Computed values

According to SevenNet-0 (machine-learned potential), the (010) facet of RuPdO4 (No. 65) (9.5 Å film) has a surface energy of 0.57 J m⁻².
According to hybrid DFT (HSE06), the (10-10) facet of PtCu2 (No. 164) (4.6 Å film) (remark: doubtful: it includes the strain energy of another functional's geometry) has a surface energy of 1.81 J m⁻².
According to vdW-DF2, Ga substituting for Ti (site 1 of 3) in Li4Ti5O12 (C2/c) (1 in 10) has a net spin magnetization integrated over the cell of 1.004 μ_B and a largest single-site spin moment (m_max) of 0.534 μ_B.
According to hybrid DFT (HSE06), Al(Ge) (8-fold site) in Pd25Ge9 (No. 147) (1 in 9) has a DOS near EF (about ±0.4 eV) of 0.334 states/eV per atom.
According to DFT (r2SCAN), the (010) facet of NaTmS2O8 (No. 11) (6.9 Å film) has a largest single-site spin moment (m_max) of 1.877 μ_B.
According to MS-PBEl, the (110) facet of ordered Hf0.5Zr1.5Pd (No. 99) (9.3 Å film) (remark: doubtful: it includes the strain energy of another functional's geometry) has a surface energy of 1.78 J m⁻².
At the DFT (PBEsol) level, Zr5MoRh4 (No. 123) shows a mean atomic volume of 17.4 Å³/atom.
According to SevenNet-l3i5 (machine-learned potential), HfVN2 (No. 123) has a mixing enthalpy with respect to Fm-3m HfN and Fm-3m VN of 27.03 meV per atom.
At the hybrid DFT (HSE06) level, the (100) facet of Ta4Cr (No. 87) (7.2 Å film) shows a WF of 4.05 eV.
According to WC, the (010) facet of ScAsTe (No. 62) (5.8 Å film) (remark: doubtful: it includes the strain energy of another functional's geometry) has a surface energy of 1.06 J m⁻².
At the DFT-LDA level, a thin film exposing the (110) face of ordered Rb0.2K0.8F (about 11 Å thick ({321} on the underlying cubic axes), with Tl for the outermost K) shows a computed band gap Eg of 4.74 eV.
At the TASK level, the (100) surface of BaAuZn2Si (I4mm) (4.4 Å film) (remark: doubtful) shows a DOS near EF (about ±0.2 eV) of 0.338 states/eV per atom.
At the DFT (PBEsol) level, a thin film exposing the (100) face of V4N3 (about 8 Å thick, with Fe for the outermost V) shows a DOS near EF (about ±0.2 eV) of 0.752 states/eV per atom, a spin polarization around the Fermi energy of -27.15 % and a largest single-site spin moment (m_max) of 2.258 μ_B.
According to r2SCAN+D3(BJ), an atomically thin sheet of VTaCSe2 (No. 156) (2 layers) has a cleavage energy of 0.56 J m⁻².
According to DFT-LDA, the (10-11) facet of ilmenite-type CaSnO3 (13.6 Å film) has an E_vac − E_VBM of 5.38 eV. When CaSnO3 (Pnma) is measured, the ionisation energy is 8.305 eV (film, 12 nm, in situ UPS).
According to DFT-LDA, Mg2La3Ag (No. 123) (remark: doubtful: it includes the strain energy of another functional's geometry) has a formation energy of -0.09 eV/atom.
At the DFT (r2SCAN) level, BaCuAsS4 (No. 82) shows a formation energy of -0.86 eV/atom.
At the DFT (r2SCAN) level, Sr3Cr2O8 (C2) shows a length of lattice vector a of 9.633 Å, a unit-cell edge length b of 5.556 Å and a c-axis length of 7.442 Å.
According to DFT (PBEsol), Lu(Ba) in BaCa2ZnSe4 (No. 63) (25% Lu) (remark: doubtful) has a net spin magnetization integrated over the cell of 0.102 μ_B and a largest single-site spin moment (m_max) of 0.007 μ_B.
At the PET-OMat-S (machine-learned potential) level, RhPt2Pd8 (No. 12) shows a formation energy of 0.00 eV/atom.
At the N12-SX level, the (100) facet of Cs2PbF2Cl2 (No. 139) (9.7 Å film) shows a computed lowest direct bandgap of 5.098 eV.
At the HSE12s level, Sc2HfZr3Zn6 (I4mm) shows a computed band gap Eg of 0.00 eV.
According to N12, In3Al2Ga2P2As5 (No. 8) has a bulk modulus B of 68 GPa.
According to DFT (r2SCAN), a neutral Ag vacancy in Pd2Ag2Al (I4/mmm) (25-atom cell, from the pure elements) has an energy of formation of 0.97 eV.